Computed values

Calculations on trigonal Pb3S2Se (No. 164) (-3% biaxial strain in the (0001) plane) with GGA-PBEsol yield an ε_⊥ (normal to the (0001) plane) of 3.258 %.

Calculations on MgO (Fm-3m) (+1.2% biaxial strain in the (111) plane) with HSE06@PBE yield a computed band gap of 5.97 eV. Experiment gives unstrained MgO (Fm-3m) a band gap of 7.8 eV (direct).

Calculations on orthorhombic ordered NbW0.5Mo0.5Se4 (No. 25) with rev-vdW-DF2 yield an atomic volume of 21.2 A^3/atom.

Calculations on orthorhombic Cs2HgTe2 (No. 55) with PET-MAD-S 1.6+D3(BJ) (machine-learned potential) yield a ΔH_f of -0.94 eV per atom.

Calculations on rhombohedral BiFeO3 (R3c) (at 10 GPa) with r²SCAN yield a lowest Γ-point phonon frequency excluding acoustic modes (imaginary reported as negative) of 97.67 cm⁻¹.

With rVV10, we obtain for rhombohedral PbSc2TiO6 (No. 155) (at 9 GPa) an atomic volume of 12.2 A^3/atom.

Calculations on tetragonal Mg2ZnO3 (No. 139) (+1.5% biaxial strain in the (001) plane) with GGA-PBE yield an E_strained − E_unstrained of 2.971 meV/atom and a direction-averaged in-plane stress σ_ip (positive for tension) of 3.628 GPa.

Calculations on cubic PbTiO3 (No. 221) (at 20 GPa) with CHGNet 0.3.0 (machine-learned potential) (remark: without LO-TO splitting) yield a highest Γ-point phonon frequency of 572 cm⁻¹. As measured, PbTiO3 (tetragonal, P4mm) at ambient pressure has a highest zone-centre phonon of 794 cm⁻¹ (single crystal, A1(LO3) mode, Raman).

Calculations on cubic MnFe (No. 221) (-3% uniaxial strain along [111]) with GGA-PBEsol yield a lattice parameter a of 2.758 Å, a crystal density of 8.777 g cm⁻³, a mean nearest-neighbour (NN) spacing of 2.329 Å, a shortest bond length from Fe to its first coordination sphere of 2.329 Å, a first-shell Fe bond distance (max.) of 2.408 Å and a mean transverse normal strain of 0.713 %.

Calculations on rhombohedral ordered Sn0.25Ge0.75 (No. 160) (-1% uniaxial strain along [11-20]) with MACE-MPA-0 (machine-learned potential) yield an atomic volume of 26.1 A^3/atom.

With GGA-PBE, we obtain for rhombohedral MgCuO2 (No. 166) (remark: without LO-TO splitting) a highest Γ-point phonon frequency of 476 cm⁻¹.

With LAK, we obtain for tetragonal NaLaZr2O6 (No. 123) an atomic volume of 14.2 A^3/atom.

With GGA-PBE, we obtain for orthorhombic ordered GaP0.75Sb0.25 (No. 38) (+1.5% uniaxial strain along [100], other dimensions held) a computed band gap of 0.00 eV.

Calculations on Ruddlesden-Popper Sr2SnO4 (No. 139) (+2% biaxial strain in the (100) plane) with PET-OMAD-S (machine-learned potential) yield an E_strained − E_unstrained of 9.492 meV/atom and a direction-averaged in-plane stress σ_ip (positive for tension) of 4.957 GPa.

Calculations on monoclinic CaTb3Mn4O12 (No. 6) with PBE+U yield a lattice parameter a of 5.338 Å, a b of 7.578 Å, a lattice parameter c of 5.691 Å and a β (conventional cell) of 91.10 °.

With GW (G0W0 from PBE), we obtain for orthorhombic HfSnO4 (No. 65) a computed band gap of 4.05 eV.

With r2SCAN+rVV10, we obtain for orthorhombic ordered Ta0.5Nb0.5As0.25P0.75 (No. 25) (+2.4% uniaxial strain along [100], other dimensions held) (remark: doubtful: the k-mesh, or the interpolation on it, may be too coarse) a density of states N(E) averaged over approximately E_F ± 0.2 eV of 0.111 states/eV per atom.

Calculations on monoclinic TiGa2AlP4 (No. 6) with LDA (remark: doubtful: it includes the strain energy of another functional's geometry) yield a ΔH_f of -0.37 eV per atom.

With rSCAN, we obtain for a sheet of In2PBr an E_vac − E_CBM of 5.38 eV.

Calculations on wurtzite InSb (-1% biaxial strain in the (0001) plane) with GGA-PBEsol yield an atomic volume of 34.0 A^3/atom. Experiment gives unstrained InSb (F-43m) a volume of 33.85 Å³/atom (diffraction).

With GGA-PBEsol, we obtain for trigonal K2Sb2ZrS6 (No. 147) (remark: without LO-TO splitting) a highest Γ-point phonon frequency of 313 cm⁻¹.

Calculations on TiSi2O6 (C222) (-1.6% uniaxial strain along [010]) with GGA-PBE yield an E_strained − E_unstrained of 1.107 meV/atom and an axial stress under uniaxial loading (tensile positive) of -1.261 GPa.

Calculations on a sheet of ZnSiSe3 with GGA-PBEsol yield a density of states N(E) averaged over approximately E_F ± 0.2 eV of 0.242 states/eV per atom.

Calculations on alpha-PbF2 (No. 62) with GGA-PBEsol yield a computed min. direct gap of 4.462 eV. As measured, PbF2 (Fm-3m) has a band gap of 5.84 eV (298 K, reflectance).